{"compound": "PaSiBr", "space_group": "R-3m", "method": "r2SCAN+rVV10", "net magnetic moment μ [μB per atom]": 0.36}
{"compound": "MnBiCl₆", "space_group": "C2", "method": "r2SCAN+U+rVV10", "net magnetic moment μ [μB per atom]": 0.50}
{"compound": "Nb3VO8", "space_group": "Cm", "method": "r2SCAN+U", "net magnetic moment μ [μB per atom]": 0.25}
{"compound": "Ba2MnReO6", "space_group": "Fm-3m", "observed": "saturation moment per atom = 0.391 μB", "method": "r2SCAN+U", "net magnetic moment μ [μB per atom]": 0.40}
{"compound": "Gd3YO6", "space_group": "R-3", "method": "DFT-r2SCAN", "net magnetic moment μ [μB per atom]": 0.00}
{"compound": "SRO", "space_group": "R-3c", "observed": "SrRuO3 (Pnma): saturation moment per atom = 0.32 μB", "method": "DFT-r2SCAN", "net magnetic moment μ [μB per atom]": 0.40}
{"compound": "alpha-copper pyrovanadate", "method": "DFT-r2SCAN", "net magnetic moment μ [μB per atom]": 0.00}
{"compound": "cubic quadruple perovskite Mn₇SrO₁₂", "method": "DFT-r2SCAN", "net magnetic moment μ [μB per atom]": 1.35}
{"compound": "CaFeO3", "space_group": "Pnma", "method": "r2SCAN+U", "net magnetic moment μ [μB per atom]": 0.80}
{"compound": "chromium dioxide", "space_group": "Pnma", "observed": "CrO2 (rutile, P42/mnm): saturation moment per atom = 0.69 μB", "method": "r2SCAN+U", "net magnetic moment μ [μB per atom]": 0.67}
{"compound": "europium oxyiodide", "space_group": "P4/nmm", "method": "r2SCAN+rVV10", "net magnetic moment μ [μB per atom]": 2.00}
{"compound": "3R-NbS2", "space_group": "R3m", "method": "r2SCAN+rVV10", "net magnetic moment μ [μB per atom]": 0.00}
{"compound": "InFeO₂Cl₂", "space_group": "Pmm2", "method": "r2SCAN+U+rVV10", "net magnetic moment μ [μB per atom]": 0.00}
{"compound": "V₃NaBr₈", "space_group": "R-3m", "method": "r2SCAN+U+rVV10", "net magnetic moment μ [μB per atom]": 0.67}
{"compound": "GaCu₂Ba₂", "space_group": "R-3m", "method": "r2SCAN+rVV10", "net magnetic moment μ [μB per atom]": 0.08}
{"compound": "TiOI", "space_group": "Pmmn", "method": "r2SCAN+U+rVV10", "net magnetic moment μ [μB per atom]": 0.33}
{"compound": "Ni5O4(AsO4)2", "space_group": "C2", "method": "r2SCAN+U", "net magnetic moment μ [μB per atom]": 0.11}
{"compound": "MnIBr4", "space_group": "C2/c", "method": "r2SCAN+U+rVV10", "net magnetic moment μ [μB per atom]": 0.67}
{"compound": "ZnCo₄La", "space_group": "P-6m2", "method": "DFT-r2SCAN", "net magnetic moment μ [μB per atom]": 0.90}
{"compound": "Zn₄ScLa₅", "space_group": "P4/mmm", "method": "DFT-r2SCAN", "net magnetic moment μ [μB per atom]": 0.03}
{"compound": "V₂GaO₅", "space_group": "P-1", "method": "DFT-r2SCAN", "net magnetic moment μ [μB per atom]": 0.00}
{"compound": "YGdCBr₂", "space_group": "P3m1", "method": "r2SCAN+rVV10", "net magnetic moment μ [μB per atom]": 1.40}
{"compound": "allabogdanite (diiron phosphide)", "space_group": "Pnma", "observed": "Fe2P (hexagonal, P-62m): saturation moment per atom = 0.98 μB", "method": "DFT-r2SCAN", "net magnetic moment μ [μB per atom]": 1.02}
{"compound": "Al₅Co₆Fe", "space_group": "Cmmm", "method": "DFT-r2SCAN", "net magnetic moment μ [μB per atom]": 0.00}
{"compound": "Gd2Mo3O12", "space_group": "Pba2", "method": "DFT-r2SCAN", "net magnetic moment μ [μB per atom]": 0.00}
{"compound": "FeSbO₂F₂", "space_group": "C2/c", "method": "r2SCAN+U", "net magnetic moment μ [μB per atom]": 0.00}
{"compound": "VHfGe", "space_group": "I4/mmm", "method": "DFT-r2SCAN", "net magnetic moment μ [μB per atom]": 0.00}
{"compound": "IrNi", "space_group": "I4₁/amd", "method": "DFT-r2SCAN", "net magnetic moment μ [μB per atom]": 0.00}
{"compound": "FeLaC", "space_group": "Fmmm", "method": "r2SCAN+rVV10", "net magnetic moment μ [μB per atom]": 0.00}
{"compound": "VCrMg₆O₈", "space_group": "P4/mmm", "method": "DFT-r2SCAN", "net magnetic moment μ [μB per atom]": 0.00}
{"compound": "quadruple perovskite Fe₄Cu₃SrO₁₂", "space_group": "Im-3", "method": "DFT-r2SCAN", "net magnetic moment μ [μB per atom]": 0.65}
{"compound": "delafossite CuEuO₂", "method": "DFT-r2SCAN", "net magnetic moment μ [μB per atom]": 1.50}